DFT results

cubic rubidium cadmium trifluoride / DFT (PBEsol) / cell volume per atom: 17.3 A^3/atom
Mg3YLu2Co2Au in Amm2 / DFT (r2SCAN) / cell volume per atom: 19.9 A^3/atom
rhombohedral PbZrN2 in R-3m / DFT (PBEsol) / cell volume per atom: 14.5 A^3/atom
cubic LuRuZn4 in F-43m / DFT (r2SCAN) / cell volume per atom: 14.9 A^3/atom
monoclinic AuSn4InSb4 in P2, under 3 GPa / DFT (r2SCAN) (remark: doubtful: this method may have relaxed the cell to another structure than the given one) / cell volume per atom: 26.4 A^3/atom
LiIn2Te3I in Cm / PET-OMAD-S (machine-learned potential) / cell volume per atom: 35.1 A^3/atom
orthorhombic copper cadmium germanium sulfide in Ama2 / DFT (PBEsol) / cell volume per atom: 19.6 A^3/atom; vs expt.: Cu2CdGeS4 (Pmn21): volume = 19.85 Å³/atom (diffraction)
tetragonal Mn2SnSe4 in I-42m / DFT (PBEsol) / cell volume per atom: 25.1 A^3/atom